First-principles data

Q: What does DFT-LDA give for D022 TiAl3 (space group I4/mmm)?
A: The mean atomic volume is 15 Å³ per atom.

Task: estimate the DFT (PBE) result for C4 Si3 Ti1 (space group P-4m2) (+2% biaxial strain in the (001) plane).
Answer: effective mass of electrons 0.39 m_e

Q: What does SevenNet-l3i5 (machine-learned potential) give for As1 Lu1 O3 (space group R-3c)?
A: The frequency of the lowest Γ-point optical mode (negative values denote imaginary frequencies) is -240.5 1/cm.

Task: estimate the DFT (PBE) result for wurtzite aluminum nitride (space group P6₃mc).
Answer: effective mass of electrons 0.42 m_e

Task: estimate the DFT (PBEsol) result for YTiSn (space group P4/nmm) (on the lattice of YTiGe).
Answer: mean nearest-neighbor separation 2.828 Å and average nearest-neighbor distance at the 9-coordinate Sn site 2.872 Å

Q: What does DFT (PBE) give for CuAu-ordered Ga₀.₅Al₀.₅N?
A: The calculated smallest valence-to-conduction band gap at the same k-point is 2.557 eV.

Q: What does PET-OMat-S (machine-learned potential) give for KNaTe (space group P4/nmm)?
A: The mean atomic volume is 36 Å³ per atom.
As measured, KNaTe (Pnma) has a volume of 33.78 Å³/atom (diffraction).

Q: What does DFT (PBEsol) give for ordered ScAl₀.₅In₂.₅ (space group I4/mmm)?
A: The vL (polycrystal) is 4.104 km/s, the isotropic aggregate VS is 2.220 km/s and the Debye temperature from elastic wave velocities is 266.6 K.

Task: estimate the PET-OMAD-S (machine-learned potential) result for Ag1 Ge1 Li2 (space group F-43m).
Answer: Hill-averaged shear modulus GH 28.53 GPa, Young's modulus (Voigt–Reuss–Hill average) 73.57 GPa, c11 70.60 GPa, c12 51.90 GPa, c44 57.56 GPa and isotropic Poisson ratio (VRH) 0.289

Q: What does DFT (PBEsol) give for B2 ScCd?
A: The bulk modulus B is 77 GPa.

Task: estimate the DFT-LDA result for ordered Ga₀.₇₅Al₀.₂₅P (space group P-43m).
Answer: mean atomic volume 20 Å³ per atom

Task: estimate the DFT-LDA result for C40 VSi2 (space group P6422).
Answer: formation enthalpy -0.6 eV per atom
Measurements on VSi2 (P6422) find a formation enthalpy of -122.2 kJ/mol (hexagonal, 298 K).

Q: What does DFT (PBEsol) give for Nb1 W1 (space group Pm-3m) (on the lattice of WMo)?
A: The DOS within ~0.2 eV of EF is 0.505 states/eV per atom and the mean Fermi velocity ⟨vF⟩ is 9.376 10⁵ m/s.

Task: estimate the DFT-LDA result for body-centered cubic vanadium.
Answer: mean atomic volume 13 Å³ per atom
In experiments on it, the volume is 13.83 Å³/atom (diffraction).

Task: estimate the DFT (PBE) result for rock-salt zirconium carbide.
Answer: mean atomic volume 13 Å³ per atom
In experiments on it, the volume is 12.98 Å³/atom (298 K, diffraction).

Q: What does DFT (PBE) give for C1 N1 Na1 O1 (space group R3m)?
A: The harmonic mean of the directional hole effective masses is 2.399 m_e.

Task: estimate the DFT-LDA result for ordered Sn₀.₅Ge₀.₅ (space group P-3m1).
Answer: mean atomic volume 28 Å³ per atom

Q: What does r2SCAN meta-GGA give for YP (space group Fm-3m) (remark: without LO-TO splitting)?
A: The highest optical phonon frequency at Γ is 237 1/cm.

Task: estimate the PBE+D3(BJ) result for wurtzite zinc oxide (at 8 GPa).
Answer: calculated smallest valence-to-conduction band gap at the same k-point 0.879 eV
In experiments on ZnO (P63mc) at ambient pressure, the band gap is 3.2 eV (bulk).

Q: What does r2SCAN+SOC give for Ti2TaWN2 (space group P4mm)?
A: The formation enthalpy is -0.6 eV per atom.

Task: estimate the DFT (PBEsol) result for Mo1 N2 Ti1 (space group Imm2) (-2.4% biaxial strain in the (001) plane).
Answer: Hill-averaged shear modulus GH 278.9 GPa, Young's modulus (Voigt–Reuss–Hill average) 678.6 GPa, E_strained − E_unstrained 30.93 meV per atom, avg. in-plane stress (+ = tension) -22.03 GPa, isotropic Poisson ratio (VRH) 0.217 and vL (polycrystal) 9.992 km/s

Q: What does DFT (PBEsol) give for L10 NiCu (remark: without LO-TO splitting)?
A: The highest optical phonon frequency at Γ is 291 1/cm.

Task: estimate the PET-OMAD-S (machine-learned potential) result for K2PdC2 (space group P-3m1) (+0.5% uniaxial strain along [0001]).
Answer: E_strained − E_unstrained 0.473 meV per atom and applied uniaxial stress (σ > 0 for tension) 1.279 GPa

Task: estimate the DFT (PBE) result for Ca1 Pb3 Se4 (space group Pm-3m).
Answer: effective mass of electrons 0.12 m_e

Q: What does DFT (PBEsol) give for B2 VRu (space group Pm-3m) (+3.6% shear strain between [001] and [110])?
A: The DOS within ~0.2 eV of EF is 1.538 states/eV per atom, the mean Fermi velocity ⟨vF⟩ is 3.105 10⁵ m/s, the unscreened plasma energy averaged over polarisation directions is 5.980 eV, the ⟨ρλ⟩ (orientational average) is 5.037 10⁻¹⁶ Ω m², the E_strained − E_unstrained is 6.112 meV per atom and the shear component of the stress tensor is 4.144 GPa.

Q: What does DFT (PBEsol) give for Cd2 Mg1 Te3 (space group P3m1)?
A: The calculated smallest valence-to-conduction band gap at the same k-point is 1.043 eV.

Q: What does r2SCAN+rVV10 give for orthorhombic silicon disulfide (+1.2% uniaxial strain along [100])?
A: The mean atomic volume is 24 Å³ per atom.
Experiment gives unstrained SiS2 (Ibam) a volume of 24.65 Å³/atom (diffraction).

Q: What does GW (G0W0@PBE) give for fluorite CdF2 (space group Fm-3m) (+2.25% biaxial strain in the (001) plane, other dimensions held)?
A: The calculated Eg is 5.2 eV.
Measurements on unstrained CdF2 (cubic fluorite, Fm-3m) find a band gap of 8.0 eV.

Task: estimate the DFT (PBEsol) result for calcium magnesium nitride (space group P-3m1).
Answer: mean atomic volume 13 Å³ per atom

Task: estimate the DFT (PBEsol) result for Mo1 N1 Ta1 (space group R3m).
Answer: mean atomic volume 12 Å³ per atom
Experiment gives Mo1 N1 Ta1 (P4/nmm) a volume of 12.34 Å³/atom (diffraction).

Q: What does r2SCAN meta-GGA give for NaAu (space group Fd-3m)?
A: The DOS within ~0.2 eV of EF is 0.310 states/eV per atom, the mean Fermi velocity ⟨vF⟩ is 7.277 10⁵ m/s, the unscreened plasma energy averaged over polarisation directions is 5.205 eV and the ⟨ρλ⟩ (orientational average) is 16.16 10⁻¹⁶ Ω m².

Q: What does DFT (PBEsol) give for beta-brass (CuZn) (at 8 GPa)?
A: The calculated Eg is 0.0 eV.
In the lab, CuZn (Pm-3m) at ambient pressure shows a band gap of 0 eV (metallic, no gap).